r2SCAN+rVV10 predicts that Ga$_2$ZnGeAs$_4$ [P-42c] has a formation enthalpy of -0.3 eV per atom.

DFT (r2SCAN) predicts that Ta13C12Sb [R-3m] has a net magnetization of 0.0 μB/atom.

DFT (r2SCAN) gives K2SnSe3 [Pnma] a formation enthalpy of -1.0 eV per atom.

r2SCANh predicts that PdZn$_7$Cd$_{16}$Mg$_8$O$_{32}$ [C2/m] has a mean atomic volume of 11 A^3/atom.

DFT (r2SCAN) gives ScRh2Si2 [I4/mmm] a bulk modulus B$_0$ of 177 GPa.

r2SCAN+rVV10 gives La$_2$KTe$_3$ [P6$_3$/mmc] a G-modulus of 19 GPa and a Young's modulus E of 48 GPa.

DFT (r2SCAN) gives InAg$_2$Y$_3$ [P-3m1] a density of 6.67 g/cm^3, a decomposition energy ΔE$_d$ (compound minus competing phases) of 8 meV/atom, a cohesive energy of the solid of 3.85 eV per atom and a total DOS at the Fermi energy of 0.72 per eV per atom.

DFT (r2SCAN) gives Gd2CrSiO8 [I-4] a calculated band gap E$_g$ of 1.1 eV.

DFT (r2SCAN) gives Gd$_2$RbH$_2$S$_2$ [R-3m] a bulk modulus B$_0$ of 52 GPa.

DFT (r2SCAN) predicts that GaMo4S8 [F-43m] has a formation enthalpy of -0.9 eV per atom.

r2SCAN+rVV10 gives the (110) surface of Zn5In4As4Te5 [Imm2] a surface energy γ of 0.7 J m-2.

r2SCAN+rVV10, from the elastic constants predicts that Y6Zr3N8F2 [R-3m] has a longitudinal elastic wave velocity of the polycrystalline aggregate of 6.71 km/s, a transverse elastic wave velocity v$_t$ of the polycrystalline material of 4.06 km/s and an elastic Debye temperature of 554 K.

Experiment gives Y2C (R-3m) a volume of 22.71 Å³/atom (diffraction). r2SCAN+D4 predicts that anti-CdCl2-type diyttrium carbide has a mean atomic volume of 23 A^3/atom.

DFT (r2SCAN) predicts that Hg$_5$Pd$_2$ [Ibam] has a density of 14.20 g/cm^3, a decomposition energy ΔE$_d$ (compound minus competing phases) of 124 meV/atom, a cohesive energy of the solid of 1.53 eV per atom and a total DOS at the Fermi energy of 0.38 per eV per atom.

DFT (r2SCAN) gives CuPd$_{10}$Sc$_{12}$Ba$_2$Sb$_{12}$S$_2$ [Pmm2] a G-modulus of 42 GPa and a Young's modulus E of 109 GPa.

r2SCAN+rVV10 gives Au$_3$K$_3$Br$_8$ [C2/c] a bulk modulus B$_0$ of 19 GPa.